First-principles data

crystal, space group, case, theory, remark, volume [Å³/atom], lab value
WMo, Cmme, under 12 GPa pressure, EAM (force field), -, 15.2, -
GePbCSn, P3m1, -, PET-OMat-S (machine-learned potential), -, 23.3, -
SnGe3Te4, Cm, -, DFT (PBEsol), -, 27.2, -
In4Sb3N, P-43m, -, SevenNet-l3i5 (machine-learned potential), -, 30.9, -
CuFeI4, Cm, -3% biaxial strain in the (001) plane, DFT (LDA), -, 26.5, -
MgZnSe₂, P3m1, -, SevenNet-l3i5+D3(BJ) (machine-learned potential), -, 24.4, -
delafossite InAgO₂, R3̄m, -, DFT (r2SCAN), -, 14.8, volume = 14.63 Å³/atom (diffraction)
CsKSiF₆, F4̄3m, uniaxial strain ∥ [110]: +1.5%, PET-OMAD-S (machine-learned potential), -, 17.6, -
NaLiTa₂O₆, Cmmm, -, rSCAN, -, 11.6, -
In₇P₆As, R3m, "biaxial ε∥ = +1.6%, (0001) plane", GFN1-xTB (tight binding), -, 27.3, -
WSe3, P4/nmm, -, PET-OMAD-S (machine-learned potential), doubtful: it relaxed to a cell whose proportions differ from the given one's by over 8%, 32.4, -
Fe₂Co₃Pt, Cmmm, "biaxial ε∥ = -0.8%, (100) plane", PET-OMat-S (machine-learned potential), -, 12.1, -
Cd2SSe, Cm, -, Stillinger-Weber (force field), -, 26.2, -
Ca₃WO₆, R3̄, under 16 GPa pressure, DFT (PBEsol), -, 12.4, Ca3WO6 (P21/c) at ambient pressure: volume = 12.91 Å³/atom (diffraction)
CdMg₃O₄, Pm, -, DFT (PBE), -, 13.3, -
PtNi3SiGe3, Pm, -1.6% uniaxial strain along [001], DFT (PBE), -, 14.1, -